| Compound | Space group | System | Functional | Remark | Optical dielectric constant | experimental value |
|---|---|---|---|---|---|---|
| Cl2CuO2Sr2 | I4/mmm | on the r2SCAN+D3 structure | HSE06 | on the structure from r²SCAN+D3 | 3.78 | electronic permittivity = 3.8 (quoted experimental value) |
| beta-GaS | P63/mmc | - | BLYP | it relaxed far from the starting structure | 3.77 | electronic permittivity = 7.2 (in the basal plane, at 295 K, by far-infrared transmission, on a single crystal) |
| fersmite (CaNb2O6) | - | - | r²SCANh | - | 4.18 | - |
| cubic Sc2O3 | Ia-3 | - | r²SCAN | - | 4.25 | electronic permittivity = 4 (square of refractive index) |
| chalcocyanite (CuO4S) | - | - | PBE+D3 | - | 7.28 | - |
| wolframite-type MgMoO4 | P2/c | - | r²SCAN+D3 | - | 4.51 | - |
| rock salt BrRb | - | on the r2SCAN+rVV10 structure | HSE06 | on the structure from r²SCAN+rVV10 | 2.42 | electronic permittivity = 2.34 (NaCl type) |
| BaO5Sm2Zn | Pnma | - | BLYP | - | 4.51 | - |
| Cu3CdTi4O12 | Im-3 | - | PBE+D3 | - | 10.7 | - |
| Ba2YTaO6 | Fm-3m | - | LDA | - | 4.68 | - |
| orthorhombic perovskite NdO3Sc | - | - | BLYP | - | 4.79 | - |
| KF | Fm-3m | on the r2SCAN+rVV10 structure | r²SCAN | - | 1.95 | electronic permittivity = 1.85 |
| cubic CdTe | - | - | LDA | - | 9.29 | electronic permittivity = 7.2 (optical dielectric constant) |
| cubic CoF3K | - | on the r2SCAN+U structure | HSE06 | on the structure from r²SCAN+U | 2.25 | electronic permittivity = 2.25 (cubic perovskite) |
| AlCa2O6Ta | P2_1/c | - | PBEsol | - | 4.36 | - |
| wurtzite BeO | P63mc | - | HSE06+D3 | - | 2.93 | electronic permittivity = 2.9 (from n squared) |
| scheelite-type PbWO4 | I41/a | - | HSE06+D3 | D3 may have made this false | 4.39 | electronic permittivity = 4.3 (single crystal, in the basal plane, 293 K, infrared reflectivity oscillator fit) |
| calcite CaCO3 | R-3c | - | revPBE | - | 2.66 | electronic permittivity = 2.683 (calcite, in the basal plane, extrapolated from visible refractive index, refractive index dispersion) |
| t-Se | - | - | revPBE | it relaxed far from the starting structure | 3.13 | electronic permittivity = 6.6 (in the basal plane, crystalline, infrared) |
| BaLa2O5Zn | I4/mcm | - | PBE+D3 | - | 4.83 | - |
| MgNb2O6 | Pbcn | - | BLYP | - | 4.79 | - |
| cubic perovskite O3SrTi | - | - | B3LYP | - | 5.17 | electronic permittivity = 5.2 (perovskite) |
| scheelite-type CaMoO4 | - | - | HSE06 | - | 3.49 | - |
| double perovskite Ba2MgO6W | Fm-3m | - | r²SCANh | - | 4.06 | - |
| SrGa2S4 | Fddd | on the r2SCAN+D4 structure | r²SCAN | - | 4.89 | - |
| LiMgO4V | Cmcm | - | PBE | - | 3.57 | - |
| defect stannite HgIn2Te4 | - | - | RPBE | - | 10.5 | electronic permittivity = 8.57 (defect stannite, single crystal, in the basal plane, 300 K, infrared reflectivity) |
| thortveitite-type Mn2P2O7 | C2/m | on the r2SCAN structure | HSE06 | on the structure from r²SCAN | 2.91 | - |
| rock-salt SrS | Fm-3m | - | PBE0 | - | 4.16 | electronic permittivity = 4.4 (rock-salt) |
| Ba5O15Ta4 | P-3m1 | - | r²SCAN0 | - | 4.01 | - |
| rhombohedral Bi2Te3 | R-3m | on the r2SCAN+rVV10 structure | PBEsol | on the structure from r²SCAN+rVV10 | 29.4 | electronic permittivity = 85 (in the basal plane) |
| paraelectric ISSb | - | on the r2SCAN+rVV10 structure | r²SCAN+rVV10 with independent particles and HSE06's gap | - | 9.49 | ISSb (phase not stated): electronic permittivity = 10 (along c, 295 K) |